Simulation summary

[r2SCAN+D4] cubic lithia (Li₂O) (Fm3̄m): elastic modulus C33 = 221 GPa, elastic modulus C44 = 65.3 GPa, elastic modulus C66 = 65.3 GPa; vs experimental value: C44 = 59 GPa (300 K, inelastic neutron scattering)
[HSE06] tetragonal barium manganese phosphide BaMn₂P₂ (I4/mmm): ΘD = 310 K; vs experimental value: Debye temperature = 348 K (ThCr2Si2-type tetragonal, single crystal, calorimetric, low-temperature heat capacity)